{"formula": "orthorhombic Ta₉W", "sg": "Cmme", "xc": "r²SCAN", "average volume per atom [Å3/atom]": 17.8}
{"formula": "Rb2Pd3Te4", "sg": "Fmmm", "xc": "HSE06", "average volume per atom [Å3/atom]": 32.8}
{"formula": "rhombohedral In₂Al₃BiSb₄", "sg": "R3m", "xc": "HSE06+D3", "average volume per atom [Å3/atom]": 30.7}
{"formula": "orthorhombic Ag₂ZnSnS₄", "sg": "Pmn2₁", "xc": "r²SCAN", "average volume per atom [Å3/atom]": 23.0}
{"formula": "rhombohedral Na₃GaV₂O₄", "sg": "R3̄m", "xc": "r²SCAN", "average volume per atom [Å3/atom]": 12.4}
{"formula": "trigonal As₂Te", "sg": "P3̄m1", "xc": "r2SCAN+D4", "average volume per atom [Å3/atom]": 25.1}
{"formula": "hexagonal ZrBe₂", "sg": "P6₃/mmc", "xc": "r²SCAN", "average volume per atom [Å3/atom]": 13.6}
{"formula": "monoclinic Mg₂Ga₂O₅", "sg": "C2/m", "xc": "r²SCAN", "average volume per atom [Å3/atom]": 10.0}
{"formula": "orthorhombic KCuCrO₄F", "sg": "Pna2₁", "xc": "r²SCAN", "average volume per atom [Å3/atom]": 14.8}
{"formula": "Zr4Mo4GeSiC6", "sg": "P-6m2", "xc": "r²SCAN", "average volume per atom [Å3/atom]": 12.9}
{"formula": "cubic Li₁₂Al₃Si₄", "sg": "I4̄3d", "measured": "volume 15.76 Å³/atom (diffraction)", "xc": "PBEsol", "average volume per atom [Å3/atom]": 14.9}
{"formula": "tetragonal W₂₉Si₄₀Bi₈As₂", "sg": "P4/mmm", "xc": "r²SCAN", "average volume per atom [Å3/atom]": 15.8}
{"formula": "orthorhombic ScGaO₃", "sg": "Pna2₁", "xc": "PBEsol", "average volume per atom [Å3/atom]": 11.2}
{"formula": "K6Ca4Mn10Sn3Sb7", "sg": "P4mm", "xc": "PBEsol", "average volume per atom [Å3/atom]": 25.8}
{"formula": "tetragonal CsCuO", "sg": "I4/mmm", "measured": "CsCuO (Ama2): volume 25.60 Å³/atom (diffraction)", "xc": "r2SCAN+U", "average volume per atom [Å3/atom]": 24.4}
{"formula": "tetragonal VOF₃", "sg": "I4₁/a", "measured": "VOF3 (P21/c): volume 13.02 Å³/atom (183 K, diffraction)", "xc": "r²SCAN", "average volume per atom [Å3/atom]": 13.3}
{"formula": "cubic Hf(TeO₃)₂", "sg": "Pa3̄", "xc": "r2SCAN+rVV10", "average volume per atom [Å3/atom]": 18.6}
{"formula": "layered LiTiO2", "sg": "R-3m", "xc": "r²SCAN", "average volume per atom [Å3/atom]": 9.1}
{"formula": "tetragonal Zr₂Nb₁₂N", "sg": "P4mm", "xc": "r²SCAN", "average volume per atom [Å3/atom]": 17.7}
{"formula": "hexagonal Hf₂S", "sg": "P6₃/mmc", "xc": "rev-vdW-DF2", "average volume per atom [Å3/atom]": 18.9}
{"formula": "tetragonal MgBeSiS₄", "sg": "I4̄", "xc": "r2SCAN+rVV10", "average volume per atom [Å3/atom]": 19.7}
{"formula": "orthorhombic BeSiN₂", "sg": "Pmc2₁", "measured": "BeSiN2 (Pna21): volume 8.36 Å³/atom (diffraction)", "xc": "r2SCAN+rVV10", "average volume per atom [Å3/atom]": 8.3}
{"formula": "monoclinic Rb₂V₂WTeO₁₂", "sg": "C2", "xc": "r2SCAN+U", "average volume per atom [Å3/atom]": 14.3}
{"formula": "PtTl2", "sg": "Fm-3m", "measured": "PtTl2 (I4/mcm): volume 21.58 Å³/atom (diffraction)", "xc": "r²SCAN", "average volume per atom [Å3/atom]": 24.6}